Calculated properties

Within GFN1-xTB (tight binding), ordered W0.25Mo0.75S2 [Pmm2, no. 25] (remark: doubtful: it relaxed to a cell whose proportions differ from the given one's by over 8%) is found to have a lowest optical phonon at the zone centre (negative if imaginary) of 21.73 cm⁻¹.
O3SrZr [Imma, no. 74] (on the lattice of SrRuO3) was studied in r2SCAN, where its calculated band gap equals 4.44 eV.
Within PBE, CoCuPSb [P3m1, no. 156] (remark: without LO-TO splitting) is found to have a highest zone-center phonon of 289 cm-1.
Within PBE+D3(BJ), ordered Ge0.5Si0.5AsCl [C2, no. 5] (+1.5% biaxial strain in the (001) plane) is found to have a calculated smallest direct gap of 1.185 eV.
Within SevenNet-0 (machine-learned potential), ordered W0.6Mo0.4C [Cm, no. 8] is found to have a shear modulus (Hill average) of 137.3 GPa and a Young's modulus (Hill average) of 367.0 GPa.
Within PW91+U, BaCuF2Cl2 [R-3m] is found to have a magnetic moment of 0.17 μB/atom.
C6Si5Sn [P3m1, no. 156] (-1.5% biaxial strain in the (10-10) plane) was studied in GFN1-xTB (tight binding), where its volume equals 11.3 Å³/atom.
BaCl2 [P-3m1, no. 164] was studied in PET-OMat-S+D3(BJ) (machine-learned potential), where its bulk modulus equals 16 GPa. In experiments on BaCl2 (Pnma), the bulk modulus is 47.2 GPa.
Within r2SCAN, FePb2SbO6 [P4/mmm] (at 4 GPa) is found to have a volume of 12.5 Å³/atom.
Within PBE, CoCu3 [Fm-3m, no. 225] (remark: not the ground state) is found to have a largest spin moment on one atom of 1.461 μB, a Drude plasma energy (mean over directions) of 5.903 eV and a resistivity times mean free path, ρλ (mean over directions) of 7.048 10⁻¹⁶ Ω m².
Within PBEsol, O4TiV [P21/c, no. 14] (-0.5% biaxial strain in the (001) plane) is found to have a calculated band gap of 0.00 eV.
Within PBEsol, NaO2W [R-3m, no. 166] is found to have a density of states within about 0.2 eV of the Fermi level of 0.213 states/eV per atom and a mean Fermi velocity of 7.109 10⁵ m/s.
Within r2SCAN, Ga8P3As3Sb2 [Pm] is found to have an electron effective mass of 0.07 m_e.
Within HSE06@PBE, 2H-S2Sn [P-3m1, no. 164] (-0.8% biaxial strain in the (0001) plane) is found to have a calculated band gap of 2.13 eV. When unstrained S2Sn (P-3m1) is measured, the band gap is 2.28 eV (single crystal, 300 K, indirect, XPS and IPES).
BrMnN [P-6m2, no. 187] (on the lattice of ReNBr) was studied in rVV10, where its mean distance to the nearest neighbour equals 2.084 Å and its mean distance from the Mn site to its first shell of neighbours equals 2.471 Å.
Si2TiV [Cmmm, no. 65] was studied in PBE, where its volume equals 13.8 Å³/atom.
NiAs-type PV was studied in RPBE (remark: doubtful: a missing or small moment may come from starting with too little spin, or none), where its volume equals 13.8 Å³/atom. Experimentally, PV (P63/mmc) has a volume of 13.62 Å³/atom (diffraction).
C3ErFe3 [P63/mmc, no. 194] was studied in PBE, where its volume equals 10.7 Å³/atom.
Within r2SCAN, Nb2Ni8TaTi [R3m, no. 160] is found to have a formation energy of -0.22 eV/atom.
Within PBE, GeO4Ti [P-4m2, no. 115] is found to have a lattice constant a of 3.318 Å, a density of 4.973 g/cm³ and a mean distance to the nearest neighbour of 1.860 Å.
ordered Si1.5Ge0.5C [P3m1, no. 156] (at 2 GPa) was studied in PBEsol, where its lattice constant a equals 3.189 Å, its lattice constant c equals 8.728 Å, its density equals 3.909 g/cm³ and its mean distance to the nearest neighbour equals 1.970 Å.
wurtzite GaP [P63mc] was studied in PBE, where its hole mass (harmonic mean over directions) equals 0.232 m_e. When GaP (sphalerite, F-43m) is measured, the hole mass is 0.67 m_e.
Within PET-OMAD-S (machine-learned potential), LaSc2N3 [P-3m1] (remark: without LO-TO splitting) is found to have a highest zone-center phonon of 591 cm-1.
Within PBE, a sheet of TiSnSe4 (-1.6% biaxial strain in its plane) is found to have an energy relative to the unstrained cell of 5.422 meV/atom and a mean in-plane stress, positive in tension of -1.237 N/m.
Within PBEsol, NaNbO2S [P4/mmm, no. 123] (at 15 GPa) is found to have a volume of 13.9 Å³/atom.
ordered Ba0.5Ca0.5TiO3 [P4/mmm, no. 123] was studied in PBEsol, where its volume equals 12.0 Å³/atom.
Within r2SCAN, Pb2SiSe4 [P21/c] (-1.5% biaxial strain in the (001) plane) is found to have a calculated smallest direct gap of 1.676 eV.
CNa2SeZn2 [P4mm, no. 99] was studied in PBEsol, where its lowest optical phonon at the zone centre (negative if imaginary) equals 71.66 cm⁻¹.
Within r2SCAN, GaB5P3As3 [P3m1] is found to have a volume of 13.9 Å³/atom.
Bi2LaLi [P4/nmm, no. 129] (-0.75% uniaxial strain along [110]) was studied in r2SCAN (remark: doubtful), where its density of states within about 0.2 eV of the Fermi level equals 0.176 states/eV per atom and its energy relative to the unstrained cell equals 0.497 meV/atom.
Within LDA, Cl4Hf [P2/c, no. 13] (+2% uniaxial strain along [100]) is found to have a calculated band gap of 3.77 eV.
BiLiO3 [C2/m, no. 12] was studied in PBEsol, where its calculated smallest direct gap equals 1.223 eV. Measurements on BiLiO3 (Pccn) find an optical gap of 1.63 eV (diffuse reflectance).